| Compound | Space group | System | experiment | Theory | Remark | Ionization potential [eV] |
|---|---|---|---|---|---|---|
| α-Ga₂O₃ | - | (0001)-oriented surface, slab thickness = 11.2 Å | - | HSE06@PBE | - | 8.17 |
| orthorhombic GeSiO₄ | Cmmm, No. 65 | (010)-oriented surface, slab thickness = 9.2 Å | - | PBE0@PBE | - | 9.28 |
| LiNbO3-type TaLiO₃ | - | (112̄0)-oriented surface, slab thickness = 5.2 Å | - | WC | - | 6.17 |
| 2H-WS2 | P63/mmc | sheet, 3 layers | WS2 (R3m): ionisation energy 5.74 eV (film, 1 layer) | LDA | - | 5.38 |
| HfSe2 | - | sheet, under -0.8% of biaxial strain in its plane | - | r2SCAN+rVV10 | - | 5.69 |
| rhombohedral GaInSeTe | R3m, No. 160 | 2D sheet, 1 layer thick | - | HSE06@PBE | doubtful | 5.77 |
| InTe | - | sheet | - | PBEsol | - | 5.49 |
| CdBr2 | - | sheet | - | vdW-DF-cx | - | 7.01 |